Computed values

r²SCAN gives Ba8Sr2Au3RhO16 [Pmm2] (remark: the magnetic order is undecided) a largest atomic magnetic moment of 1.00 μ_B and a saturation magnetic polarisation J_s of 0.05 T. RPBE gives a (201) slab of tetragonal IrRu2B2 [P4/mbm, no. 127] a H adsorption energy (RPBE) of -0.32 eV, a S adsorption energy (RPBE) of -1.44 eV and a difference in energy of adsorption (H minus S) at the GGA-RPBE level of 1.12 eV. r2SCAN+rVV10 predicts that Cu2ZnSnSe4 [I-42m] has a volume of 22.8 Å³ per atom. In experiments on Cu2ZnSnSe4 (I-42m), the volume is 22.93 Å³/atom (diffraction). r²SCAN gives orthorhombic GaPd2Te [Pmc2_1, no. 26] a volume of 18.8 Å³ per atom. r²SCAN predicts that the point defect Zn_i in α-nickel monosulfide [P6_3/mmc, no. 194] has a single-Zn insertion potential of -0.71 V, a relaxation volume of one Zn interstitial of 17.9 Å³ and a net spin moment change of the simulation cell after inserting one zinc atom of 2 μ_B. r²SCAN gives orthorhombic WZn3N4 [Pmn2_1, no. 31] a net magnetic moment μ of 0.00 μ_B/atom. r²SCAN predicts that tetragonal Ta16H [P-4m2, no. 115] (no spin) has a formation energy of -0.03 eV/atom. r²SCAN predicts that rhombohedral HfLiS2 [R3m, no. 160] has a net magnetic moment μ of 0.00 μ_B/atom. r²SCAN predicts that orthorhombic W3Fe2Li2O12 [Pbcn, no. 60] has a bulk modulus K of 64 GPa. r²SCAN predicts that the neutral point defect V_Ag in monoclinic CuAgSe2 [C2/m, no. 12] (Ag-rich) has a formation energy E_f of 0.80 eV. r2SCAN+rVV10 gives monoclinic MoTa6 [C2/m, no. 12] a shear modulus μ of 70 GPa and a modulus of elasticity of 190 GPa. r²SCAN gives tetragonal Ga2BeS4 [I-42m, no. 121] an ion-clamped dielectric constant (r²SCAN) of 5.50. r²SCAN gives tetragonal Re2Si [I4/mmm, no. 139] a theoretical density of 16.46 g/cm^3, an E_coh of 6.81 eV/atom and a DOS at the Fermi level of 0.36 per eV per atom. r2SCAN, with faces that a learned potential relaxed and DFT didn't gives tetragonal InNi6As [P4/mmm, no. 123] (face: (0 0 1)) a nanoparticle formation energy ΔE_f at a size of 5 nm, using slab models relaxed only with a machine-learned interatomic potential of 0.076 eV/atom. an optimally tuned hybrid (PBE-based, with a spin-orbit correction) gives orthorhombic Ag2GeSe2S [Cmc2_1, no. 36] a calculated direct–fundamental bandgap difference (optimally tuned hybrid functional) of 0.25 eV. a hydrogen-like model (on r2SCAN's band mass) predicts that the point defect Li_i in zinc-blende Ge0.5Si0.5 (remark: a hydrogen-like estimate) has a HSE06 donor charge transition level below the conduction band minimum of 0.02 eV and a depth of the deepest CTL from the closest band edge (HSE06 hybrid functional) of 0.02 eV. r²SCAN gives 4H-carborundum [P6_3mc, no. 186] a theoretical density of 3.22 g/cm^3, a signed distance to the hull of all other phases (positive above) of -299 meV atom⁻¹ and an E_coh of 6.44 eV/atom. In the lab, it shows a density of 3.2 g/cm³ (4H). In the lab, SiC (phase not stated) shows a cohesive energy of 1230 kJ/mol, or 6.374 eV per atom (enthalpy of atomization). r²SCAN gives a (111) slab of tetragonal Cu3Ti2 [P4/nmm, no. 129] a surface energy γ of 1.99 J/m^2. r²SCAN gives tetragonal Cu2AgAsTe4 [I-42m, no. 121] a theoretical density of 6.08 g/cm^3, a signed distance to the hull of all other phases (positive above) of 15 meV atom⁻¹, an E_coh of 2.88 eV/atom and a DOS at the Fermi level of 0.17 per eV per atom. r²SCAN predicts that a (110) slab of cubic Bi13O20 [I23, no. 197] has a surface energy γ of 0.48 J/m^2. r²SCAN gives a (011) slab of orthorhombic NbTi7Al16O40 [Fmm2, no. 42] a surface energy γ of 1.01 J/m^2. HSE06 predicts that cubic RhSbTe [P2_13, no. 198] has a calculated band gap E_g of 0.76 eV. an optimally tuned hybrid (PBE-based, with a spin-orbit correction) gives monoclinic Al2Zn3Te6 [C2, no. 5] a calculated direct–fundamental bandgap difference (optimally tuned hybrid functional) of 0.10 eV. r²SCAN predicts that orthorhombic Pt3CaBa2O6 [Fmmm, no. 69] has a theoretical density of 8.58 g/cm^3, a signed distance to the hull of all other phases (positive above) of 32 meV atom⁻¹ and an E_coh of 5.18 eV/atom.